Computed values

hexagonal Ru2B3 in P6_3/mmc, hexagonal / PET-MAD-S 1.6 (machine-learned potential) / average volume per atom 9.4 Å³ per atom [observed: volume = 9.36 Å³/atom (diffraction)]
Zn5SeTe4 in I-4 / GGA-PBEsol / heat of formation -0.45 eV atom⁻¹
hexagonal Ir2Cu3Al3 in P-6m2, hexagonal / GGA-PBEsol / average volume per atom 14.3 Å³ per atom
cubic Rb2InCuCl6 in Fm-3m, cubic, under biaxial strain of -1.2% in the (001) plane / r²SCAN / strain energy 0.933 meV atom⁻¹ / avg. in-plane stress (+ = tension) -0.519 GPa
BiSbSeTe2 in Cm, +4.5% biaxial strain in the (001) plane / PBE+D3(BJ) / average volume per atom 32.1 Å³ per atom
monoclinic YIn2Al2N5 in Cm, monoclinic / PET-OMAD-S+D3(BJ) (machine-learned potential) / softest optical mode frequency at q = 0 (negative if unstable) 87.69 1/cm
YSc2N3 in P-3m1 / r²SCAN / electron band mass 0.23 m0
trigonal WSiGe in P3_212, trigonal, under uniaxial strain of +0.75% in the [0001] direction / r2SCAN+D3(BJ)-ATM / strain energy 0.779 meV atom⁻¹ / uniaxial stress (+ tensile, − compressive) 2.359 GPa
rhombohedral Hf5C2N3 in R-3m, rhombohedral / r²SCAN / heat of formation -1.65 eV atom⁻¹
rhombohedral ordered Sn0.25Ge0.75 in R3m, rhombohedral, under uniaxial strain of -1% in the [0001] direction / GGA-PBEsol / calculated energy gap 0.00 eV
α-BFO, under biaxial strain of -0.5% in the (0001) plane / GGA-PBE / highest spin moment of any atom 3.696 μB / strain energy 0.672 meV atom⁻¹ / avg. in-plane stress (+ = tension) -1.423 GPa [observed: unstrained BiFeO3 (R3c): ordered moment = 3.8 μB (for Fe, approximate)]
zinc-blende aluminium nitride, under biaxial strain of +1.6% in the (001) plane / GGA-PBE / softest optical mode frequency at q = 0 (negative if unstable) 612.2 1/cm / orientationally averaged electronic relative permittivity εr,∞ 4.694 [observed: unstrained AlN (zinc blende, F-43m): electronic permittivity = 4.2]